[r²SCAN] tetragonal titanium indium carbide (Ti4In2C) (I41/amd, No. 141): saturation magnetization = 0.15 T, spin polarization at the Fermi level = -34 %
[r²SCAN] tetragonal Hf2Co2Pt intermetallic (P4/mbm, No. 127): saturation magnetization = 0.22 T, spin polarization at the Fermi level = 8 %
[r²SCAN] orthorhombic Rh3Cu5 intermetallic (Cmmm, No. 65): saturation magnetization = 0.26 T, spin polarization at the Fermi level = -45 %
[r²SCAN+rVV10] trigonal rubidium lithium osmium chloride (RbLiOsCl6) (P312, No. 149): saturation magnetization = 0.093 T
[r²SCAN+U] K3Ce(PO4)2 (P21/m): saturation magnetization = 0.057 T
[r²SCAN] cubic ZrCo4Zn intermetallic (F-43m, No. 216): saturation magnetization = 0.84 T, spin polarization at the Fermi level = -60 %
[r²SCAN+U] trigonal rubidium sodium neptunium chloride (RbNaNpCl6) (P-31c, No. 163): saturation magnetization = 0.11 T
[r²SCAN+rVV10] Tl3Mn2HfSe6 (C2/m): saturation magnetization = 0.36 T, spin polarization at the Fermi level = 89 %
[r²SCAN] cubic barium indium rhenium oxide (Ba2InReO6) (Fm-3m, No. 225): saturation magnetization = 0.17 T, spin polarization at the Fermi level = 100 %
[r²SCAN] YbAlO3 (Pnma): saturation magnetization = 0.23 T; vs experiment: saturation moment per atom = 0.76 μB (2 K, angle-dependent magnetisation at 5 T)
[r²SCAN+rVV10] orthorhombic Mn2GeTe4 (Pnma, No. 62): saturation magnetization = 0.001 T, spin polarization at the Fermi level = -30 %
[r²SCAN] TlBa7(BO3)6 (R-3): saturation magnetization = 0.024 T, spin polarization at the Fermi level = -99 %
[r²SCAN+U] orthorhombic Cu3B6O12·H2O (Fdd2, No. 43): saturation magnetization = 0.12 T
[r²SCAN+rVV10] hexagonal yttrium bismuth antimonide (Y10Bi3Sb3) (P-62m, No. 189): saturation magnetization = 0.067 T, spin polarization at the Fermi level = -14 %
[r²SCAN+U] Sr3NiScO6 (C2/c): saturation magnetization = 0.080 T
[r²SCAN] L12-ordered CoPd3: saturation magnetization = 0.64 T, spin polarization at the Fermi level = -57 %; vs experiment: CoPd3 (phase not stated): saturation moment per atom = 0.85 μB (extrapolated to 0 K and infinite field, magnetic induction)